Simulation summary

According to PBEsol+DMFT, NbInO₂ (niobium indium oxide) [R3̄m, no. 166] (with the lattice vectors of VInO₂) has a largest screened d-shell local moment in the paramagnetic phase of 0.192 μ_B, a largest instantaneous d-shell magnetic moment of 1.562 μ_B and a mass enhancement m*/m of 1.168. At the PET-OMAD-S (machine-learned potential) level, HfSn2GeO8 [Cmm2] (remark: without LO-TO splitting) shows a highest phonon wavenumber at q = 0 (without LO–TO splitting) of 765 cm^-1. According to PBE0, ordered BaZr₀.₅Ti₀.₅S₃ [Fm3̄m, no. 225] has a calculated band gap E_g of 1.40 eV. At the PET-OMAD-S (machine-learned potential) level, ScAgSe₂ (scandium silver selenide) [R3m, no. 160] shows a ΔH_f of -1.09 eV/atom. According to GGA-PBEsol, Mo₂Ge (molybdenum germanide) [P4/nmm, no. 129] has a density of electronic states g(E) within roughly 0.2 eV on either side of the Fermi level of 0.826 states/eV per atom. At the GGA-PBEsol level, Ta₂Mo₂CN₃ [Pmm2, no. 25] shows a bulk modulus B_0 of 360 GPa. According to HSE, Mg₂HgCd₃S₃Te₃ [P31m, no. 157] has an electron effective mass of 0.17 m_e. According to r²SCAN, Ba₂TaO₄ (barium tantalum oxide) [I4/mmm, no. 139] (at 2 GPa) (remark: without LO-TO splitting) has a highest phonon wavenumber at q = 0 (without LO–TO splitting) of 561 cm^-1. According to vdW-DF, Sr2PtAuZn2Si4 [C222] has a density of electronic states g(E) within roughly 0.4 eV on either side of the Fermi level of 0.296 states/eV per atom and an excess enthalpy over a mechanical mixture of I4̄m2 SrAuZnSi₂ and I4̄m2 SrPtZnSi₂ of -5.347 meV per atom. According to MACE-MPA-0 (machine-learned potential), BaPdSnSi₂ (barium palladium tin silicide) [I4mm, no. 107] (+1.5% [001]/[110] shear strain) has an energy relative to the unstrained structure of 0.655 meV per atom and a shear component of the stress tensor of 0.612 GPa. At the HSE level, intermetallic Nb₂Cr₃Mo [R3̄m, no. 166] (-0.5% equibiaxial strain in (0001)) (remark: without LO-TO splitting) shows a highest phonon wavenumber at q = 0 (without LO–TO splitting) of 400 cm^-1. At the r²SCAN level, calcite-type CdCO₃ (at 3 GPa) shows a calculated E_g^dir of 4.465 eV. At the PET-MAD-S 1.6 (machine-learned potential) level, LiAlI₄ (lithium aluminum iodide) [I4̄, no. 82] (-1.5% equibiaxial strain in (100)) shows a lowest zone-center optical phonon frequency (negative if imaginary) of 33.19 cm^-1. At the r²SCAN level, intermetallic NiAg₃ [Pmmm, no. 47] shows a volumetric mass density of 10.23 g/cm3, a nearest-neighbor distance averaged over all atoms of 2.726 Å, a lattice constant a of 2.871 Å, a lattice parameter b of 3.658 Å, a c of 5.909 Å and a mean distance between the silver site and the 12 closest atoms of 2.822 Å. According to GGA-PBEsol, CuPt-type In₀.₅Al₀.₅P (under uniaxial strain of +2% in the [0001] direction, other dimensions fixed) has an energy relative to the unstrained structure of 3.900 meV per atom and a uniaxial stress (+ tensile, − compressive) of 2.811 GPa. According to GGA-PBEsol, InGa₅NPBi₄ [Pmm2, no. 25] (with the lattice vectors of InGa₅NPSb₄) has a lowest zone-center optical phonon frequency (negative if imaginary) of 20.85 cm^-1. According to MACE-MPA-0 (machine-learned potential), PbGe₃O₈ [R3̄, no. 148] (remark: doubtful: the cell and its end members may not have kept one structure) has an excess enthalpy over a mechanical mixture of Pa3̄ PbO₂ and Pa3̄ GeO₂ of -17.83 meV per atom. At the HISS level, intermetallic RuPtZnAl [F4̄3m, no. 216] shows a volume of 13.4 Å^3/atom. According to r²SCAN+rVV10, PdNiGe (palladium nickel germanide) [P4/nmm, no. 129] has a density of electronic states g(E) within roughly 0.2 eV on either side of the Fermi level of 0.160 states/eV per atom. At the HSE level, MgLa₂FeO₆ (magnesium lanthanum iron oxide) [R3̄, no. 148] shows a net magnetization of 0.20 μ_B/atom. At the rVV10 level, B₄P₃N [Imm2, no. 44] (+3% equibiaxial strain in (010)) (remark: without LO-TO splitting) shows a highest phonon wavenumber at q = 0 (without LO–TO splitting) of 985 cm^-1. According to TM, Sb₂S₂Te [C2/m, no. 12] (remark: doubtful: it includes the strain energy of another functional's geometry) has a ΔH_f of -0.18 eV/atom. At the MACE-MPA-0 (machine-learned potential) level, intermetallic LuScTiCo₃ [C2/m, no. 12] shows a shear sound speed (polycrystalline) of 2.429 km s⁻¹ and a Debye characteristic temperature from elastic data of 326.3 K. At the RPA@PBEsol level, VMo2Co9 [P-3m1] (remark: doubtful: it includes the strain energy of another functional's geometry) shows an excess enthalpy over a mechanical mixture of Pm3̄m VCo₃ and Pm3̄m MoCo₃ of 4.547 meV per atom. At the DFT-LDA level, ordered K₁.₅Rb₀.₅Sn₀.₅Ge₀.₅As₂ [P1, no. 1] shows an orientationally averaged effective hole mass (harmonic average) of 1.097 m_e. At the GGA-PBEsol level, ScAl2N3 [P-6m2] (+1.5% uniaxial strain along [1-100]) shows a volume of 11.1 Å^3/atom. According to GGA-PBEsol, ordered Ga₁.₅Al₀.₅NP [P3m1, no. 156] (uniaxially strained by +1.5% along [112̄0]) has a volume of 15.6 Å^3/atom. At the GGA-PBEsol level, KLaO₂ (potassium lanthanum oxide) [R3̄m, no. 166] (at 2.5 GPa) shows a lowest zone-center optical phonon frequency (negative if imaginary) of 99.42 cm^-1, an isotropic average of the lattice thermal conductivity tensor at 300 K of 5.990 W m-1 K-1, an in-plane (⊥ c) lattice thermal conductivity at 300 K of 7.308 W m-1 K-1, a phonon thermal conductivity along the c-axis at 300 K of 3.353 W m-1 K-1 and an isotopically pure lattice thermal conductivity κ_pure at 300 K, averaged over x, y and z of 6.011 W m-1 K-1. At the MS2 level, ordered Si₀.₁₂₅Ge₀.₈₇₅ [P3m1, no. 156] shows a calculated E_g^dir of 0.423 eV. When InAs (P63mc) is measured, the highest zone-centre phonon is 217.2 cm⁻¹ (nanostructure, 78 K, Raman scattering). According to GGA-PBEsol, WZ InAs (remark: without LO-TO splitting) has a highest phonon wavenumber at q = 0 (without LO–TO splitting) of 213 cm^-1. At the HSE12s level, ordered RuGe₀.₄Si₀.₆ [P4/mmm, no. 123] shows a calculated band gap E_g of 0.00 eV. According to HSE12s, intermetallic TiIn₃ [I4/mmm, no. 139] has a density of electronic states g(E) within roughly 0.2 eV on either side of the Fermi level of 0.377 states/eV per atom, a mean magnitude of the group velocity on the Fermi surface of 6.175 10⁵ m/s, a shear modulus (VRH average) of 44.99 GPa, an isotropic Young's modulus in the Voigt–Reuss–Hill (VRH) scheme of 114.6 GPa, a c11 of 138.0 GPa and a c12 of 81.19 GPa.